DFT results

Crystal & Symmetry & Case & Theory & Remark & Result & lab value \\
\hline
lanthanum rhodium boride LaRh$_{3}$B$_{2}$ & P6/mmm & - & WC & - & calculated energy band gap 0.00 eV & band gap 0 eV (CaCu5 type, a metal, no gap) \\
AgInCl4 & C2/m & sheet, 1 layer & PW91 & - & valence band maximum below the vacuum level 6.47 eV & - \\
NbWTeS$_{3}$ & - & two-dimensional crystal & DFT-PBE & doubtful & work function φ 4.79 eV & - \\
In4GaP2As3 & Imm2 & - & DFT-PBEsol & - & cell volume per atom 25.9 Å^3/atom & - \\
orthorhombic LaScO$_{3}$(001) & - & 5.6-Å-thick slab & DFT-PBEsol & - & calculated energy band gap 3.48 eV & bulk LaScO3 (Pnma): band gap 6.0 eV (onset of optical conductivity) \\
strontium lead titanium oxide SrPbTi$_{2}$O$_{6}$ & Fm-3m & - & DFT-PBEsol & - & average high-frequency dielectric constant 7.492; isotropically averaged refractive index n(λ → ∞) 2.737; Δn (n$_{e}$ − n$_{o}$) 0.000 & Pb0.5Sr0.5TiO3 (alloy): refractive index 2.27 (film, at 532 nm) \\
Au-Zn compound AuZn & P6$_{3}$/mmc & neutral vacancy on the Au sublattice, 32-atom simulation cell, Au-rich chemical potentials & PET-OMAD-S (machine-learned potential) & - & E$_{f}$ 1.27 eV & - \\
ordered W$_{0.5}$Mo$_{0.5}$S$_{1.5}$Se$_{0.5}$ & P3m1 & neutral antisite W on the S sublattice (site 2 of 3), supercell of 24 atoms & rev-vdW-DF2 & - & average outward breathing displacement of the defect's nearest neighbours -0.081 angstrom; largest displacement magnitude among host-lattice atoms 0.097 angstrom & - \\
Ti-Co compound TiCo & Pm-3m & (110)-oriented surface, 12.5-Å-thick slab & DFT-PBEsol & - & surface energy 1.98 J/m^2 & - \\
GeSi9 & Cm & Ga substituting for Si (site 1 of 5), 1 in 27 & DFT-PBEsol & - & a-axis lattice constant 6.668 angstrom; unit-cell edge length b 19.34 angstrom; cell parameter along the c axis 3.856 angstrom; mean distance between the dopant and its 4 nearest neighbours 2.385 angstrom; lattice volume change on a per-atom basis 0.383 % & - \\
lanthanum iron aluminum oxide La$_{2}$FeAlO$_{6}$ & R-3 & (11-20)-oriented surface, 11.1-Å-thick slab & HSEsol & not the ground state & calculated energy band gap 3.29 eV & - \\
indium telluride InTe & C2/m & - & r2SCAN+rVV10 & - & calculated energy band gap 0.31 eV & InTe (I4/mcm): band gap 0.22 eV (polycrystal, optical absorption) \\